DFT-r2SCAN predicts that Sb5O7I [P21/c, monoclinic] has a calculated min. direct gap of 3.08 eV. Experiment gives Sb5O7I (P21/c) an optical gap of 3.3 eV (2MC, single crystal, 298 K, optical absorption edge). revTPSS predicts that perovskite potassium nickel trifluoride [Pm-3m, cubic] has a volume per atom of 13.0 Å3/atom. vdW-DF-cx gives trinickel silicide (Ni3Si) [Pm-3m, cubic] a single-crystal elastic constant C33 of 335 GPa, a single-crystal elastic constant C44 of 143 GPa and a single-crystal elastic constant C66 of 143 GPa. rev-vdW-DF2 gives erbium phosphate (ErPO4) [I41/amd, tetragonal] a formation energy of -3.19 eV/atom. Experiment gives ErPO4 (I41/amd) a formation enthalpy of -1985 kJ/mol (powder, 298 K, oxide-melt drop solution calorimetry). DFT-r2SCAN gives magnesium oxide (MgO) a formation energy of -2.97 eV/atom. As measured, it has a formation enthalpy of -597.98 kJ/mol (298 K, fine-crystalline). AM05 gives thallium arsenic selenide (Tl3AsSe3) [R3m, rhombohedral] (remark: from a calculation that gave no moduli) a single-crystal elastic constant C11 of 17.7 GPa, a single-crystal elastic constant C12 of 16.5 GPa, a single-crystal elastic constant C13 of 13.8 GPa, a single-crystal elastic constant C33 of 19.8 GPa, a single-crystal elastic constant C44 of 4.0 GPa and a single-crystal elastic constant C66 of 0.6 GPa. In the lab, Tl3AsSe3 (R3m) shows a C11 of 33.9 GPa (acoustic velocity), a C33 of 37.2 GPa (acoustic velocity) and a C44 of 8.15 GPa (acoustic velocity). revPBE+D3 gives sodium trihydrogen selenite (NaH3Se2O6) [P21/c, monoclinic] a formation energy of -1.01 eV/atom. As measured, it has a formation enthalpy of -1316.6 kJ/mol (single crystal, 298.15 K, solution/reaction calorimetry). rev-vdW-DF2 gives phosphoric acid (H3PO4) [P21/c, monoclinic] a formation energy of -1.55 eV/atom. In experiments on it, the formation enthalpy is -1279 kJ/mol (monoclinic). BLYP gives chalcopyrite zinc tin phosphide a formation energy of -0.23 eV/atom. When ZnSnP2 (I-42d) is measured, the formation enthalpy is -86.6 kJ/mol. SCAN predicts that tetragonal perovskite PTO has a calculated band gap Eg of 2.19 eV. r²SCAN0 predicts that LaSbS2Br2 [P21/c, monoclinic] has a calculated band gap Eg of 4.05 eV. DFT-r2SCAN predicts that chalcopyrite copper aluminum ditelluride has a binding energy per atom relative to free atoms of 3.43 eV/atom. r²SCANh gives sodium beta-alumina (NaAl11O17) [P63/mmc, hexagonal] a B0 of 170 GPa. Experimentally, it has a bulk modulus of 150 GPa (β-Al2O3). r²SCAN+rVV10 predicts that berthierite (FeSb2S4) [Pnma] (remark: in its own antiferromagnetic order) has a total magnetic moment per atom of 0.00 Bohr magnetons per atom. PBE+D3 gives Cs2SnP2Se6 [P21/c, monoclinic] a length of lattice vector a of 10.182 angstrom, a unit-cell parameter b of 13.086 angstrom, a length of lattice vector c of 10.770 angstrom and a unit-cell angle β of 94.35 deg. RPBE predicts that wurtzite copper hydride has a length of lattice vector a of 2.893 angstrom and a length of lattice vector c of 4.631 angstrom. In experiments on it, a = 2.899, c = 4.623 Å (wurtzite). PBE+D3 predicts that cubic Laves phase LaRh2 has a volume per atom of 18.3 Å3/atom. Measurements on it find a volume of 18.49 Å³/atom (diffraction). rev-vdW-DF2 gives spinel mercury chromium sulfide a volume per atom of 19.3 Å3/atom. r²SCAN0 predicts that MnSn2 [I4/mcm] has a formation energy of 0.10 eV/atom. When it is measured, the formation enthalpy is -27.4 kJ/mol, or -0.0947 eV/atom (tetragonal, 298 K). PBE0 predicts that Cs3Bi2I6Cl3 [P-3m1, trigonal] (structure from r2SCAN with the rVV10 vdW correction) has a calculated band gap Eg of 3.29 eV. In the lab, it shows a band gap of 2.07 eV. HSE06+D3 predicts that dicalcium germanide (Ca2Ge) [Pnma, orthorhombic] has a calculated min. direct gap of 0.58 eV. vdW-DF3-opt2 predicts that Na7Co2O6 [C2/c, monoclinic] has a formation energy of -1.37 eV/atom. r²SCAN+D4 gives osmium diantimonide (OsSb2) [Pnnm, orthorhombic] a formation energy of -0.08 eV/atom. When it is measured, the formation enthalpy is -22.2 kJ/mol (powder, high-temperature direct synthesis calorimetry). rVV10 predicts that α-Ta2C [P-3m1] has a volume per atom of 14.2 Å3/atom. Measurements on it find a volume of 13.77 Å³/atom (293 K, diffraction).